{"formula": "intermetallic RuCoAl2", "sg": "I4/mmm, no. 139", "xc": "SCAN", "DOS near E_F (about ±0.2 eV) [states/eV per atom]": 0.322}
{"formula": "intermetallic Ag5CuSn2", "sg": "Pm, no. 6", "case": "-0.5% uniaxial strain along [001]", "xc": "DFT (PBEsol)", "DOS near E_F (about ±0.2 eV) [states/eV per atom]": 0.262}
{"formula": "ordered Hf0.5Ti0.5Se2", "case": "two-dimensional crystal", "xc": "DFT (PBE)", "remark": "doubtful", "DOS near E_F (about ±0.2 eV) [states/eV per atom]": 0.172}
{"formula": "Pb2ZrRuO6", "sg": "P4mm", "case": "at 7.5 GPa", "xc": "revTPSS", "DOS near E_F (about ±0.2 eV) [states/eV per atom]": 0.267, "spin polarization near the Fermi level [%]": -43.83, "highest spin moment of any atom [μB]": 1.231}
{"formula": "Ge5Sn", "sg": "I-4m2, no. 119", "xc": "DFT (PBE)", "remark": "doubtful", "DOS near E_F (about ±0.2 eV) [states/eV per atom]": 0.041}
{"formula": "PdFe", "sg": "C2/m", "measured": "PdFe (P4/mmm): ordered moment = 3.01 μB (for Fe, extrapolated from room temperature to 0 K, by neutron diffraction)", "xc": "r2SCAN meta-GGA", "DOS near E_F (about ±0.2 eV) [states/eV per atom]": 0.594, "average electron speed at the Fermi level [10⁵ m/s]": 4.225, "spin polarization near the Fermi level [%]": -59.49, "highest spin moment of any atom [μB]": 3.145}
{"formula": "B2 CuZr", "case": "+3% biaxial strain in the (111) plane", "xc": "DFT (PBE)", "DOS near E_F (about ±0.2 eV) [states/eV per atom]": 1.469, "average electron speed at the Fermi level [10⁵ m/s]": 2.738, "E_strained − E_unstrained [meV per atom]": 17.07, "half-trace of the in-plane stress tensor (compression negative) [GPa]": 5.094}
{"formula": "PtSi", "sg": "Pnma", "case": "on the lattice of NiSi", "xc": "DFT (PBE)", "DOS near E_F (about ±0.2 eV) [states/eV per atom]": 0.197}